First-principles data

We ran r2SCAN+U on the barium neodymium manganese oxide BaNd2Mn2O7 in #139 (remark: 4f moments left out) and found that its relative change in magnetic moment per unit volumetric strain, (dM/M)/(dV/V) is 0.30 and its bulk modulus B is 158 GPa. When the yttrium manganese nickel phosphide Y2MnNi4P3 in #115 is calculated with DFT (r2SCAN), the relative change in magnetic moment per unit volumetric strain, (dM/M)/(dV/V) is 0.50 and the bulk modulus B is 146 GPa. When Ti3RuPd2 in P4/mmm is calculated with DFT (r2SCAN), the relative change in magnetic moment per unit volumetric strain, (dM/M)/(dV/V) is 1.84 and the bulk modulus B is 175 GPa. We ran DFT (r2SCAN) on intermetallic Hf3Co2Au3 in #189 and found that its relative change in magnetic moment per unit volumetric strain, (dM/M)/(dV/V) is 3.93 and its bulk modulus B is 160 GPa. We ran DFT (r2SCAN) on V2NiGa in Immm and found that its relative change in magnetic moment per unit volumetric strain, (dM/M)/(dV/V) is 3.29 and its bulk modulus B is 153 GPa. We ran DFT (r2SCAN) on intermetallic PrGa in #63 (remark: 4f moments left out) and found that its relative change in magnetic moment per unit volumetric strain, (dM/M)/(dV/V) is 1.88 and its bulk modulus B is 56.3 GPa. We ran DFT (r2SCAN) on Ti2NiIr2AuAl2 in #115 and found that its relative change in magnetic moment per unit volumetric strain, (dM/M)/(dV/V) is 0.61 and its bulk modulus B is 202 GPa. When intermetallic NbFeNiAl in #216 is calculated with DFT (r2SCAN), the relative change in magnetic moment per unit volumetric strain, (dM/M)/(dV/V) is 0.74 and the bulk modulus B is 190 GPa. Experiment gives FeN (P63/mmc) a bulk modulus of 185 GPa (single crystal, single-crystal synchrotron XRD in a diamond anvil cell). When NiAs-type iron mononitride is calculated with DFT (r2SCAN), the relative change in magnetic moment per unit volumetric strain, (dM/M)/(dV/V) is 2.57 and the bulk modulus B is 74.0 GPa. We ran DFT (r2SCAN) on CoAl2 in I4/mmm and found that its relative change in magnetic moment per unit volumetric strain, (dM/M)/(dV/V) is 1.43 and its bulk modulus B is 143 GPa. We ran r2SCAN+rVV10 on the chromium iridium telluride CrIrTe in #63 and found that its relative change in magnetic moment per unit volumetric strain, (dM/M)/(dV/V) is 0.39 and its bulk modulus B is 38.6 GPa. We ran DFT (r2SCAN) on intermetallic HfMo3Mn8 in #156 and found that its relative change in magnetic moment per unit volumetric strain, (dM/M)/(dV/V) is 1.57 and its bulk modulus B is 119 GPa. When intermetallic Sr8PtIn2 in #12 is calculated with DFT (r2SCAN), the relative change in magnetic moment per unit volumetric strain, (dM/M)/(dV/V) is 0.69 and the bulk modulus B is 21.1 GPa. When the lanthanum manganese ruthenium silicide La4Mn3RuSi4 in #115 is calculated with DFT (r2SCAN), the relative change in magnetic moment per unit volumetric strain, (dM/M)/(dV/V) is 0.53 and the bulk modulus B is 57.2 GPa. When intermetallic ZrFe in #221 is calculated with DFT (r2SCAN), the relative change in magnetic moment per unit volumetric strain, (dM/M)/(dV/V) is 3.38 and the bulk modulus B is 123 GPa. When intermetallic MnPt12Sn3 in #123 is calculated with DFT (r2SCAN), the relative change in magnetic moment per unit volumetric strain, (dM/M)/(dV/V) is 0.42 and the bulk modulus B is 222 GPa. When intermetallic Ti6PtBi in #200 is calculated with DFT (r2SCAN), the relative change in magnetic moment per unit volumetric strain, (dM/M)/(dV/V) is 9.99 and the bulk modulus B is 135 GPa. When the neodymium cobalt germanide Nd2CoGe2 in #12 is calculated with DFT (r2SCAN) (remark: 4f moments left out), the relative change in magnetic moment per unit volumetric strain, (dM/M)/(dV/V) is 1.36 and the bulk modulus B is 68.9 GPa. We ran DFT (r2SCAN) on the tantalum iron germanide Ta2Fe3Ge in #194 and found that its relative change in magnetic moment per unit volumetric strain, (dM/M)/(dV/V) is 1.86 and its bulk modulus B is 191 GPa. When Ni5(PO4)2(P2O7)2 in #14 is calculated with r2SCAN+U, the relative change in magnetic moment per unit volumetric strain, (dM/M)/(dV/V) is 0.56 and the bulk modulus B is 62.9 GPa. We ran DFT (r2SCAN) on intermetallic ScTi5In2 in #38 and found that its relative change in magnetic moment per unit volumetric strain, (dM/M)/(dV/V) is 0.86 and its bulk modulus B is 91.0 GPa. We ran DFT (r2SCAN) on intermetallic V5Cr in #65 and found that its relative change in magnetic moment per unit volumetric strain, (dM/M)/(dV/V) is 9.92 and its bulk modulus B is 157 GPa. When the strontium magnesium manganese oxide Sr3MgMn2O7 in #25 is calculated with r2SCAN+U, the relative change in magnetic moment per unit volumetric strain, (dM/M)/(dV/V) is 0.21 and the bulk modulus B is 120 GPa. When intermetallic ScMnRu in #74 is calculated with DFT (r2SCAN), the relative change in magnetic moment per unit volumetric strain, (dM/M)/(dV/V) is 1.02 and the bulk modulus B is 131 GPa. When La3GeP in #59 is calculated with r2SCAN+rVV10, the relative change in magnetic moment per unit volumetric strain, (dM/M)/(dV/V) is 1.89 and the bulk modulus B is 59.7 GPa. We ran DFT (r2SCAN) on intermetallic CrNi4Zn3 in #123 and found that its relative change in magnetic moment per unit volumetric strain, (dM/M)/(dV/V) is 1.48 and its bulk modulus B is 164 GPa. When Ni3Ir in C2/m is calculated with DFT (r2SCAN), the relative change in magnetic moment per unit volumetric strain, (dM/M)/(dV/V) is 1.41 and the bulk modulus B is 244 GPa. When intermetallic Ta2MnRu3 in #123 is calculated with DFT (r2SCAN), the relative change in magnetic moment per unit volumetric strain, (dM/M)/(dV/V) is 0.81 and the bulk modulus B is 211 GPa. When intermetallic FePt2Al4 in #166 is calculated with DFT (r2SCAN), the relative change in magnetic moment per unit volumetric strain, (dM/M)/(dV/V) is 1.87 and the bulk modulus B is 154 GPa. We ran DFT (r2SCAN) on intermetallic Ba13Au2 in #2 and found that its relative change in magnetic moment per unit volumetric strain, (dM/M)/(dV/V) is 0.06 and its bulk modulus B is 8.9 GPa. We ran DFT (r2SCAN) on the calcium aluminum iridium oxide CaAlIrO6 in #163 and found that its relative change in magnetic moment per unit volumetric strain, (dM/M)/(dV/V) is 0.23 and its bulk modulus B is 106 GPa. When the gadolinium cobalt boride GdCoB4 in #55 is calculated with DFT (r2SCAN), the relative change in magnetic moment per unit volumetric strain, (dM/M)/(dV/V) is 0.51 and the bulk modulus B is 194 GPa.